Simulation summary

crystal  space group  system  functional  remark  result  experiment
In2Al5  C2/m, monoclinic  (100) facet, film 8.9 angstroms in thickness  RPBE  -  vacuum work function 3.8 eV  -
V2N3  P-3m1, trigonal  manganese on the vanadium site, sublattice concentration 1/14  r²SCAN  doubtful  energy of substitution 1.9 eV  -
TiNbGe4  Amm2, orthorhombic  (010) facet, film 7.4 angstroms in thickness  GGA-PBE  -  vacuum work function 4.5 eV  -
MoReS2Se2  P1  neutral S interstitial, 24-atom cell, from the pure elements  rev-vdW-DF2  doubtful: it includes the strain energy of another functional's geometry  E_form 3.0 eV  -
Sn4Se5S3  Cm  -  GGA-PBE  doubtful  direction-averaged hole mass mh (harmonic mean) 0.653 m0  -
B1 magnesium sulfide  -  (001) facet, film 15.5 angstroms in thickness  r²SCAN  -  VBM depth below vacuum 5.7 eV  -
diamond-cubic Ge  Fd-3m  (110) surface, 4.0 Å film, hydrogen-capped  GGA-PBE  -  excess energy per unit surface area vs. the bulk and free H2 molecules 0.217 J m-2  -
rutile MgF2  P42/mnm  neutral F vacancy, 24-atom cell  PBE0@PBE  -  computed largest eigenvalue gap in the neighborhood of the Fermi level 6.155 eV; computed HOMO-LUMO gap 2.305 eV; M_tot per cell 1 Bohr magnetons; maximum spin magnetic moment on a single atom 0.038 Bohr magnetons  undoped MgF2 (P42/mnm): band gap 12.4 eV (reflectance)
gamma-indium monoselenide  R3m, rhombohedral  two-dimensional (2D) nanosheet, 3-layer  PBE+D3  -  VBM depth below vacuum 5.5 eV  -
M'-type yttrium tantalate  -  neutral tantalum vacancy, 24-atom simulation cell, with respect to the elemental phases  SevenNet-l3i5 (machine-learned potential)  -  E_form 17.1 eV  -
NiCu2Zn  P4/mmm, tetragonal  neutral copper vacancy, (001) biaxial strain ε = -1.6%, 32-atom cell, relative to the pure elements  PET-OMAD-S (machine-learned potential)  -  E_form 1.2 eV  -
lithium zinc phosphide (LiZnP)  F-43m, cubic  -  WC  -  atomic volume 16 Å3/atom  volume 16.08 Å³/atom (diffraction)
WMoS3Se  Pm, monoclinic  bromine on the selenium site (next to 2 Mo and 1 W), sublattice concentration 1/4  PBE+D3(BJ)  -  energy of substitution 1.1 eV  -
Si6GeC5  P31m, trigonal  neutral silicon-on-carbon antisite (site 2 of 2), 36-atom simulation cell, with respect to the elemental phases  GGA-PBE  -  E_form 1.8 eV  -
NiCuAl  P3m1  (11-20) surface, 6.7 Å film  r²SCAN  -  electronic density of states near the Fermi level (within about 0.2 eV) 0.614 states/eV per atom  -
Zr3TiN4  Pm-3m  neutral N vacancy (next to 2 Ti and 4 Zr), 32-atom cell  r²SCAN  -  electronic density of states near the Fermi level (within about 0.4 eV) 0.395 states/eV per atom  -
Co2Si-type dinickel germanide  -  (010) facet, film 5.7 angstroms in thickness  GGA-PBEsol  -  electronic density of states near the Fermi level (within about 0.2 eV) 0.659 states/eV per atom  -
Mg2HgZnS4  Pm, monoclinic  -  HSE06@PBE  -  computed E_gap 2.4 eV  -
PtPd3Si2Ge2  Cmc2_1, orthorhombic  -  PET-OMat-S (machine-learned potential)  -  speed of sound (shear waves, polycrystal) 2.335 km s⁻¹; elastic-constant Debye temperature TD 310.0 K  -
SnGe3  R3m  B substituting for Ge (next to 1 Ge and 3 Sn), 1 in 21  PBE+D3(BJ)  doubtful: it includes the strain energy of another functional's geometry  energy of substitution 0.8 eV  -
LaYAl2O6  R32, rhombohedral  -  GGA-PBE  doubtful: it includes the strain energy of another functional's geometry  ΔE_mix vs. R-3c YAlO3 and R-3c LaAlO3 15.21 meV per atom  -
rhombohedral chromium tribromide  -  two-dimensional (2D) nanosheet, 2-layer  r2SCAN+rVV10  -  VBM depth below vacuum 6.9 eV  -
Ti3TaSi4  Pmmm, orthorhombic  -  PW91  -  computed E_gap 0.0 eV  -
K2NaSb  P6_3mc, hexagonal  -  GGA-PBEsol  doubtful: the cell and its end members may not have kept one structure  ΔE_mix vs. P63/mmc Na3Sb and P63/mmc K3Sb 35.96 meV per atom  -
Al3Ni2  R-3m  (10-11) surface, 9.5 Å film  GGA-PBEsol  -  mean NN distance 2.386 angstrom; distance between the top and bottom atomic planes of the slab 8.296 angstrom; shortest interatomic distance 2.314 angstrom  -
indium antimonide (InSb)  I-4m2, tetragonal  biaxially strained by +1.5% in the (001) plane  WC  -  computed HOMO-LUMO gap 0.050 eV  -
lithium iron nitride (Li3FeN2)  C2/c, monoclinic  neutral iron vacancy, 24-atom simulation cell, with respect to the elemental phases  vdW-DF-cx  doubtful: it includes the strain energy of another functional's geometry  E_form 1.3 eV  -
TaW2  Fmmm, orthorhombic  (001) facet, film 13.5 angstroms in thickness  GGA-PBEsol  -  E_surf 3.5 J m-2  -
cotunnite-type calcium hydride  Pnma, orthorhombic  barium on the calcium site, sublattice concentration 1/8  GGA-PBEsol  -  unit-cell edge length a 5.924 angstrom; lattice parameter b 3.625 angstrom; lattice constant c 6.815 angstrom; mean dopant–neighbour distance over the 9 closest atoms 2.581 angstrom; relative variation of the volume per atom 6.805 %  -
Au2AgSn  Cmcm, orthorhombic  (001) facet, film 12.3 angstroms in thickness  GGA-PBEsol  -  E_surf 0.6 J m-2  -
HfSnO4  Cmmm, orthorhombic  +1.6% biaxial strain in the (100) plane, {110} in the parent tetragonal cell  revPBE  -  computed largest eigenvalue gap in the neighborhood of the Fermi level 2.079 eV; computed HOMO-LUMO gap 2.079 eV  -
wurtzite aluminum nitride  P6_3mc, hexagonal  (11-20) facet, film 6.3 angstroms in thickness  r²SCAN  -  VBM depth below vacuum 6.1 eV  AlN (P63mc): ionisation energy 9.5 eV (air-exposed epitaxial film, unchanged after sputter and anneal, synchrotron ARUPS)